DFT results

When Cd2RaAs2 (space group P-3m1) is calculated with HSE, the lattice constant a is 4.577 Å, the lattice constant c is 7.925 Å, the ρ is 6.937 g cm⁻³, the mean nearest-neighbour (NN) spacing is 2.893 Å and the avg. distance from Ra to its 6 NNs is 3.402 Å.
We ran r²SCAN on AuBaSbTe3 (space group P21/m) and found that its lattice constant a is 9.275 Å, its lattice parameter b is 4.510 Å and its lattice constant c is 9.939 Å.
When In2Ag4Au5 (space group Pbam) is calculated with r²SCAN, the lattice constant a is 7.007 Å, the lattice parameter b is 18.42 Å and the lattice constant c is 3.189 Å.
We ran GGA-PBEsol on C substituting for N (C_N) (next to 6 W) in MoW2N3 (space group P-6m2) (1/12 substitution) and found that its lattice constant a is 2.852 Å, its lattice constant c is 8.557 Å, its doped-site bond distance d_avg, averaged over the 6 nearest neighbours is 2.173 Å and its relative change in mean atomic volume is 0.139 %.
When Al substituting for Cd (Al_Cd) (site 1 of 2) in HgCdMgS3 (space group P3m1) (1/8 substitution) is calculated with r²SCAN, the lattice constant a is 4.120 Å, the lattice constant c is 20.07 Å, the doped-site bond distance d_avg, averaged over the 4 nearest neighbours is 2.303 Å and the relative change in mean atomic volume is -0.305 %.
We ran r²SCAN on Ti substituting for vanadium (Ti_V) in VAg2AsO6 (space group P-1) (1/4 substitution) and found that its lattice constant a is 6.256 Å, its lattice parameter b is 6.485 Å, its lattice constant c is 7.175 Å, its doped-site bond distance d_avg, averaged over the 4 nearest neighbours is 1.897 Å and its relative change in mean atomic volume is 0.340 %.
We ran r2SCAN+rVV10 on Hf2VSe6 (space group P-31m) and found that its lattice constant a is 6.336 Å, its lattice constant c is 6.128 Å, its ρ is 6.873 g cm⁻³, its mean nearest-neighbour (NN) spacing is 2.581 Å and its avg. distance from Se to its 3 NNs is 2.619 Å.
We ran GGA-PBEsol on a slab model of the (110) surface of SnAu (thickness: approx. 15 Å) and found that its lattice constant a is 3.408 Å, its lattice parameter b is 4.987 Å, its mean nearest-neighbour (NN) spacing is 2.949 Å and its vertical distance between the top and bottom atoms is 12.39 Å.
We ran r²SCAN on Ni8PtCa3 (space group R-3m) and found that its lattice constant a is 4.966 Å and its lattice constant c is 24.68 Å.
We ran r²SCAN on GaInTe3 (space group P1) and found that its lattice constant a is 6.258 Å, its lattice parameter b is 7.531 Å and its lattice constant c is 8.610 Å.
We ran r²SCAN on Bi substituting for Ti (site 2 of 2) in Ti3NTe (space group Cmcm) (1 in 18) and found that its lattice constant a is 3.380 Å, its lattice parameter b is 12.18 Å, its lattice constant c is 7.844 Å, its doped-site bond distance d_avg, averaged over the 2 nearest neighbours is 2.743 Å and its relative change in mean atomic volume is 7.314 %.
When Sn2Sb2Se5 (space group P-3m1) is calculated with r2SCAN+rVV10, the lattice constant a is 4.111 Å and the lattice constant c is 16.61 Å.
When TiSn4S10 (space group P-3m1) is calculated with rVV10, the lattice constant a is 3.687 Å and the lattice constant c is 29.12 Å.
We ran HSE on Ag2SiS3 (space group P21/c) and found that its lattice constant a is 6.725 Å, its lattice parameter b is 6.702 Å, its lattice constant c is 13.43 Å and its conventional unit-cell parameter β is 118.6 deg.
We ran r²SCAN on CaZnGe (space group P-62m) and found that its lattice constant a is 6.955 Å, its lattice constant c is 4.371 Å, its ρ is 4.844 g cm⁻³, its mean nearest-neighbour (NN) spacing is 2.768 Å and its separation of the closest pair of atoms is 2.647 Å.
When hexagonal GaInO3 (space group P63/mmc) is calculated with GGA-PBEsol, the lattice constant a is 3.329 Å and the lattice constant c is 12.06 Å. In experiments on it, a = 3.31, c = 12.039 Å (diffraction).
When In5P4As (space group I-4) is calculated with r²SCAN, the lattice constant a is 9.399 Å, the lattice constant c is 5.945 Å, the ρ is 4.888 g cm⁻³, the mean nearest-neighbour (NN) spacing is 2.565 Å and the separation of the closest pair of atoms is 2.557 Å.
When Ga substituting for Mg (site 3 of 3) in Mg5Ag6Al (space group C2/m) (1 in 10) is calculated with r²SCAN, the lattice constant a is 8.046 Å, the lattice parameter b is 13.74 Å, the lattice constant c is 4.590 Å, the doped-site bond distance d_avg, averaged over the 14 nearest neighbours is 3.016 Å and the relative change in mean atomic volume is -0.977 %.
When Mn substituting for Li in Rb2LiAs (space group Cmcm) (1 in 8) is calculated with r²SCAN, the lattice constant a is 10.64 Å, the lattice parameter b is 8.229 Å, the lattice constant c is 6.216 Å, the doped-site bond distance d_avg, averaged over the 2 nearest neighbours is 2.436 Å and the relative change in mean atomic volume is 0.356 %.
When Zn2PbTe4 (space group Fmm2) is calculated with r²SCAN, the lattice constant a is 8.515 Å, the lattice parameter b is 8.529 Å, the lattice constant c is 12.57 Å, the ρ is 6.170 g cm⁻³, the mean nearest-neighbour (NN) spacing is 2.692 Å and the avg. distance from Pb to its 4 NNs is 2.928 Å.
When Na substituting for Sr (Na_Sr) (next to 3 Au and 4 Cu) in CuAuSr2 (space group P21/m) (1/16 substitution) is calculated with r²SCAN, the lattice constant a is 6.148 Å, the lattice parameter b is 4.505 Å, the lattice constant c is 8.771 Å, the doped-site bond distance d_avg, averaged over the 7 nearest neighbours is 3.284 Å and the relative change in mean atomic volume is -0.974 %.
We ran r²SCAN on Pt substituting for Ag (Pt_Ag) (12-fold site) in Cu4Ag3 (space group I4/mmm) (1/15 substitution) and found that its lattice constant a is 2.848 Å, its lattice constant c is 23.97 Å, its doped-site bond distance d_avg, averaged over the 12 nearest neighbours is 2.867 Å and its relative change in mean atomic volume is -0.571 %.
We ran r²SCAN on Au substituting for Nb in A15 Nb3Sn (space group Pm-3n) (1 in 24) and found that its lattice constant a is 5.300 Å, its doped-site bond distance d_avg, averaged over the 14 nearest neighbours is 3.115 Å and its relative change in mean atomic volume is -0.258 %.
When Sb substituting for Si (Sb_Si) in Ba3SiO5 (space group P-43m) (1/4 substitution) is calculated with r²SCAN, the lattice constant a is 5.556 Å, the doped-site bond distance d_avg, averaged over the 4 nearest neighbours is 1.973 Å and the relative change in mean atomic volume is 3.745 %.